DFT results

Li3CoO2(O2)2 [R-3m] | r²SCAN+U | computed band gap Eg: 0.00 eV
trigonal manganese niobium iodide MnNbI₆ [P312] | r²SCAN+U+rVV10 | computed band gap Eg: 0.07 eV
cubic tin(IV) iodide [P-43m] | HSE06 | computed band gap Eg: 1.68 eV; vs measured: SnI4 (Pa-3): optical gap = 2.6 eV (film, UV-vis absorption)
rhombohedral rubidium neodymium selenide RbNdSe₂ [R-3m] | HSE06 (remark: 4f levels left out) | computed band gap Eg: 2.63 eV
RbKMo2F6 [I4/mmm] | r²SCAN+U | computed band gap Eg: 2.03 eV
orthorhombic CuAlGeS₄ [Imma] | HSE06 | computed band gap Eg: 0.98 eV
trigonal Rb₂AlTi₂BO₈ [P3], start: r²SCAN | GW (G0W0@r²SCAN) | computed band gap Eg: 6.78 eV
RbAgAl2Se4 [P2] | r²SCAN+rVV10 | computed band gap Eg: 2.61 eV
PrCo4B4 [P42/n] | PBE (remark: 4f levels left out) | computed band gap Eg: 0.00 eV
ZnSc2S4 [Fd-3m] | an optimally tuned hybrid with spin-orbit coupling | computed band gap Eg: 1.92 eV; vs measured: optical gap = 2.1 eV (spinel, optical absorption)
monoclinic copper nickel aluminum oxide Cu₂NiAlO₄ [P2/m] | r²SCAN+U | computed band gap Eg: 0.00 eV
rock salt germanium telluride | HSE06 | computed band gap Eg: 0.43 eV; vs measured: GeTe (amorphous): optical gap = 0.7 eV (298 K, Tauc gap)
trigonal rubidium iridium nitride Rb₂IrN₂ [P-3m1] | r2SCAN | computed band gap Eg: 0.00 eV
orthorhombic KNb₂O₃N [Pmm2] | HSE06 | computed band gap Eg: 0.75 eV
rhombohedral BiHg₃O₄I [R3] | HSE06 | computed band gap Eg: 2.45 eV
trigonal calcium magnesium nitride [P-3m1] | DD-RSH-CAM | computed band gap Eg: 3.73 eV; vs measured: band gap = 3.25 eV (powder, optical reflectance)